Computed values

RbAg₂AsS₄ (P3₁21) was studied in r2SCAN+rVV10, where its enthalpy of formation equals -0.47 eV per atom.

A neutral Sb vacancy defect (Vac_Sb) in OsPt₃Sb₃As₃Te₂ (P2₁) (in the antimony-rich limit) was studied in r2SCAN+rVV10, where its formation energy equals 3.48 eV.

The (100) surface of CdBeO₂ (Pna2₁) was studied in r²SCAN, where its valence band maximum below the vacuum level equals 5.75 eV.

Within r2SCAN+rVV10, the (230) surface of Zn3BeS4 (Pmn21) is found to have an E_surf of 0.66 J m⁻².

Ti₄CuAu₃ (P4/nmm) was studied in r²SCAN, where its magnetization M equals 0.00 Bohr magnetons per atom.

Within r2SCAN+rVV10, ScNiAl2 (Cmcm) is found to have a mass density of 4.18 g/cm^3, a formation energy with respect to competing phases of -50 meV per atom, a cohesive energy of 4.83 eV per atom and a Fermi-level density of states of 0.40 per eV per atom.

(H₃O)₂(NO₂)(NO₃)₃ (P2₁) was studied in r2SCAN+rVV10, where its volume equals 10.1 Å^3/atom.

Al₇CrO₁₂ (R-3) was studied in r²SCAN, where its volume equals 8.7 Å^3/atom.

Within r²SCAN, R-Nb₂O₅ is found to have an area-weighted mean surface energy from the Wulff construction of 0.68 J m⁻², an area fraction of the dominant facet family in the Wulff shape of 35 %, an equilibrium morphology flatness of 1.29, a Wulff shape elongation of 1.29, a sphericity (Wulff construction) of 0.87 and a formation energy of a 5 nm nanoparticle of -2.798 eV per atom.

The (111) surface of LiPrSi₂O₆ (C2/c) was studied in r²SCAN, where its E_surf equals 0.85 J m⁻².

Experiment gives MgTe (F-43m) a band gap of 3.5 eV (quoted in the Experimental column of Table 1). MgTe (F-43m) (start: r²SCAN) was studied in G0W0 from r2SCAN, where its lowest direct r2SCAN+G0W0 bandgap equals 4.13 eV and its difference between the direct and fundamental band gaps (G0W0 from r2SCAN) equals 0.00 eV.

The (311) surface of Li4Ta3W4Re3N16 (Amm2) was studied in GGA-PBEsol (remark: may be polar), where its E_surf equals 2.34 J m⁻².

The (311) surface of Ba₂BiScO₆ (Fm-3m) was studied in r²SCAN, where its valence band maximum below the vacuum level equals 4.31 eV.

BaCu₂ThS₄ (C2/m) was studied in HSE06, where its calculated bandgap energy equals 1.79 eV.

Within r²SCAN, Tb₆Zr₆N₁₁ (R-3m) is found to have an enthalpy of formation of -1.88 eV per atom.

Within GGA-PBEsol, the (10-10) surface of HfTi₂SbN₂ (P6₃/mmc) is found to have an E_surf of 1.45 J m⁻².